crystal, space group, case, functional, result, measured
HfGeSi, Fdd2, -, DFT-r2SCAN, formation energy -0.44 eV per atom, -
ordered Mg0.5Zn0.5WO4, P2, -, DFT (LDA), electron effective mass 1.67 electron masses, -
beta-Cu2HgI4, -, uniaxially strained by +1.2% along [110], DFT-PBE, volume 35.2 Å³ per atom, unstrained Cu2HgI4 (I-42m): volume = 32.45 Å³/atom (diffraction)
ordered Sn0.0625Si0.4375Ge0.5, Cm, +2.4% biaxial strain parallel to (100), GFN1-xTB (tight binding), volume 24.4 Å³ per atom, -
CrN, I4/mmm, -, BLYP, largest spin moment on one atom 2.330 μB, "CrN (orthorhombic, Pnma): ordered moment = 2.4 μB (for Cr)"
InAlO3, R3c, "+4.5% biaxial strain in the (11-20) plane, other dimensions held", DFT-PBEsol, computed band gap 1.99 eV, -
BN, P-6m2, -, GFN1-xTB (tight binding), volume 9.3 Å³ per atom, BN (F-43m): volume = 5.91 Å³/atom (diffraction)
ordered Sc0.5Al0.5N, I41/amd, -, DFT (LDA), formation energy -2.09 eV per atom, -
HfZrTi2Ir4Si4, Pm, +4.5% shear strain between [100] and [010], DFT-PBE, mean distance to the nearest neighbour 2.509 Å; shortest distance from Ir to its first shell of neighbours 2.393 Å; longest distance from Ir to its first shell of neighbours 2.522 Å, -
Ba2InSbSe5, Cmc21, -, DFT (LDA), electron effective mass 0.19 electron masses, -
1T-NbS2, P-3m1, -, DFT (LDA), lowest optical phonon at the zone centre (negative if imaginary) 235.0 cm⁻¹, -
C, Fd-3m, -, DFT-r2SCAN, volume 5.7 Å³ per atom, "volume = 5.67 Å³/atom (303 K, diffraction)"